formula	symmetry	case	functional	remark	highest Γ-point phonon frequency [cm-1]	experimental value
C2LuPt	P4/nmm	-	HSE06	without LO-TO splitting	1446	-
Mg2Zn6SeSTe6	Cm	-	SevenNet-l3i5 (machine-learned potential)	without LO-TO splitting	289	-
CoTi7	Pm-3	-	EAM (force field)	without LO-TO splitting	414	-
GeTi	P63/mmc	-	MACE-MPA-0 (machine-learned potential)	without LO-TO splitting	282	-
C3ScTl3	P63/mmc	-	PBEsol	without LO-TO splitting	533	-
La4Ag2InGa	R-3m	-	PET-OMat-S (machine-learned potential)	without LO-TO splitting	124	-
Cl6Mg2Pb	P-31m	-	PET-MAD-S 1.6 (machine-learned potential)	without LO-TO splitting	285	-
C20H14F4O4	P-1	2 GPa	CHGNet 0.3.0+D3(BJ) (machine-learned potential)	without LO-TO splitting	3452	-
CS2	Cmce	-	HSE06+D3	without LO-TO splitting	1593	highest zone-centre phonon 1530 cm⁻¹ (ATR infrared)
Au3PSe4	Pmn21	-	PBEsol	without LO-TO splitting	355	-
AlCoCr	I4mm	-	PBEsol	without LO-TO splitting	369	-
Ag2NaS3SeV	Cm	-	PBEsol	without LO-TO splitting	430	-
V3CrAl2C2	P3m1	-	PET-OMat-S (machine-learned potential)	without LO-TO splitting	685	-
Au2Ba4BiP	Pmmm	-	MACE-MPA-0 (machine-learned potential)	without LO-TO splitting	114	-
Ga2Ni2Sr	P4/nmm	-	HSE06	without LO-TO splitting	216	-
Ba2PbTe3	P-3m1	-	PET-OMat-S (machine-learned potential)	without LO-TO splitting	117	-
KNaTa2O6	Amm2	-1.5% biaxial strain in the (100) plane	PBEsol	without LO-TO splitting	862	-
CTa2Ti	Cmmm	-	MACE-MPA-0 (machine-learned potential)	without LO-TO splitting	569	-
Cu2Ni3Pt	P-3m1	-	PBEsol	without LO-TO splitting	278	-
Mo2Nb3Ta2	R-3m	-	PET-OMAD-S (machine-learned potential)	without LO-TO splitting	216	-
Cd2SnSeTe2	Immm	-	PET-OMat-S (machine-learned potential)	without LO-TO splitting	118	-
Cu4Nb3Ru5	Pmmm	-	MACE-MPA-0 (machine-learned potential)	without LO-TO splitting	227	-
Au8Cr	I4/mmm	-	MACE-MPA-0 (machine-learned potential)	without LO-TO splitting	163	-
FI2La	P63/mmc	-	PBEsol+D3(BJ)	without LO-TO splitting	297	-